Simulation summary

According to r²SCAN, Zr2PtNi2 (P4/mbm) has a lattice constant a of 6.900 Å, a lattice constant c of 3.305 Å, a density of 10.45 g/cm³, a mean distance to the nearest neighbour of 2.533 Å and a shortest distance between two atoms of 2.424 Å.
At the r²SCAN level, a Sn substitutional on Sb (SnSb) in A15 Ti3Sb (1 in 8) shows a lattice constant a of 5.210 Å, a mean distance from the doped site to its 12 nearest neighbours of 2.933 Å and a change in volume per atom of 0.161 %.
At the GGA-PBEsol level, a (10-10) slab of La3Bi2Se (about 12 Å thick (on the ordered crystal's own axes)) shows a lattice constant a of 4.521 Å, a lattice constant b of 11.01 Å, a mean distance to the nearest neighbour of 3.058 Å and a height between the outermost atoms of 10.61 Å.
According to GGA-PBEsol, Y2Ni4GeSb3 (C222) has a lattice constant a of 6.007 Å, a lattice constant b of 6.013 Å and a lattice constant c of 9.890 Å.
At the r²SCAN level, Cr2NiB2 (P4/mbm) shows a lattice constant a of 5.373 Å and a lattice constant c of 2.976 Å.
According to r²SCAN, a Mn substitutional on Ni (MnNi) (site 2 of 4) in Sc3Ni7P4 (C2/m) (1 in 14) has a lattice constant a of 13.91 Å, a lattice constant b of 3.666 Å, a lattice constant c of 8.621 Å, a mean distance from the doped site to its 3 nearest neighbours of 2.379 Å and a change in volume per atom of 1.066 %.
At the r²SCAN level, a W substitutional on Mo (WMo) in Ta3Mo2Rh (P4/mmm) (1 in 8) shows a lattice constant a of 3.221 Å, a lattice constant c of 9.537 Å, a mean distance from the doped site to its 14 nearest neighbours of 2.963 Å and a change in volume per atom of 0.104 %.
According to r²SCAN, a Zr substitutional on U (ZrU) in U2Co2In (P4/mbm) (1 in 12) has a lattice constant a of 7.333 Å, a lattice constant c of 3.282 Å, a mean distance from the doped site to its 6 nearest neighbours of 2.821 Å and a change in volume per atom of -0.498 %.
According to r²SCAN, a Ge substitutional on Al (GeAl) in LaYAl2 (P4/mmm) (1 in 16) has a lattice constant a of 3.710 Å, a lattice constant c of 7.398 Å, a mean distance from the doped site to its 13 nearest neighbours of 3.373 Å and a change in volume per atom of -0.089 %.
According to r²SCAN, an In substitutional on Cd (InCd) (next to 2 Se and 2 Te) in MgCd2SeTe2 (Imm2) (1 in 10) has a lattice constant a of 4.507 Å, a lattice constant b of 4.586 Å, a lattice constant c of 18.93 Å, a mean distance from the doped site to its 4 nearest neighbours of 2.862 Å and a change in volume per atom of 1.048 %.
According to r²SCAN, a Nb substitutional on Ti (NbTi) in Cr2TiTa2C5 (R3m) (1 in 4) (remark: not the ground state) has a lattice constant a of 3.110 Å, a lattice constant c of 36.62 Å, a mean distance from the doped site to its 6 nearest neighbours of 2.207 Å and a change in volume per atom of 0.656 %.
At the r²SCAN level, a Cl substitutional on S (ClS) in Ga2S2Te (I4_1md) (1 in 12) shows a lattice constant a of 7.163 Å, a lattice constant c of 10.31 Å, a mean distance from the doped site to its 3 nearest neighbours of 2.874 Å and a change in volume per atom of 1.491 %.
According to r²SCAN, GaSn2Sb (I-42d) has a lattice constant a of 6.365 Å and a lattice constant c of 12.77 Å.
According to r²SCAN, Ba2Nb5O9 (P4/mmm) has a lattice constant a of 4.178 Å and a lattice constant c of 12.24 Å. In experiments on it, a = 4.17, c = 12.228 Å (diffraction).
At the r²SCAN level, an Ir substitutional on Pt (IrPt) in CaYPt2 (Fm-3m) (1 in 16) shows a lattice constant a of 6.923 Å, a mean distance from the doped site to its 8 nearest neighbours of 2.971 Å and a change in volume per atom of -0.276 %.
According to r²SCAN, a Nb substitutional on Ta (NbTa) in TaWSi (Pnma) (1 in 8) has a lattice constant a of 6.759 Å, a lattice constant b of 3.399 Å, a lattice constant c of 8.048 Å, a mean distance from the doped site to its 15 nearest neighbours of 3.001 Å and a change in volume per atom of 0.119 %.